First-principles data

| Compound | Space group | Case | Method | Electron affinity [eV] | expt. |
|---|---|---|---|---|---|
| chalcopyrite CdGeAs2(110) | I-42d | 12.6 Å slab | PBE | 4.31 | - |
| Sc2TaNbO8 | Cmmm | (010) surface, 3.5 Å film | PBE | 4.23 | - |
| rhombohedral ordered AlAs0.5Sb0.5(11-20) | R3m | 18.7 Å slab | WC | 4.30 | - |
| Ta2O5 | Cmmm | (010) surface, 19.7 Å film | PBEsol | 4.78 | Ta2O5 (phase not stated): electron affinity 3.2 eV |
| CdSe | - | (10-10) film, approx. thickness 15 Å, Te instead of the outermost Se | RPBE | 4.23 | - |
| lonsdaleite (C) | - | (0001) facet, H-passivated thin film, t = 8.3 Å | r2SCAN | 0.45 | - |
| CsCl-type RbBr | Pm-3m | (110) surface, 17.3 Å film | PBE | 1.22 | - |
| α-GeS | - | sheet, 5L | HSE06@PBE | 3.32 | GeS (Pnma): electron affinity 4.11 eV (photoemission ionisation energy minus band gap) |
| trigonal TiO2(10-11) | P3221 | 7.8 Å slab | HSE06 | 3.90 | TiO2 (rutile, P42/mnm): electron affinity 4 eV |
| MoO3-II | P21/m | sheet, layer count 1 | optB88-vdW | 7.04 | MoO3 (Pnma): electron affinity 6.4 eV |
| chalcopyrite CuGaSe2 | I-42d | (110) surface, 6.0 Å film | LDA | 4.84 | CuGaSe2 (I-42d): electron affinity 4 eV |
| rhombohedral CuGaSTe(11-20) | R3m | 7.9 Å slab | HSE06 | 3.86 | - |
| rhombohedral WS2 | - | sheet, layer count 1 | PBE0@PBE | 3.16 | - |
| trigonal ordered Sn1.5Ge0.5C(11-20) | P3m1 | 3.8 Å slab | PBEsol | 4.20 | - |
| monoclinic ordered Hf0.5Zr0.5SnS4 | Pm | sheet, 2L | MS2 | 5.31 | - |
| Li3AlGa2S6 | C2 | sheet, 2 layers | HSE06@PBE | 4.19 | - |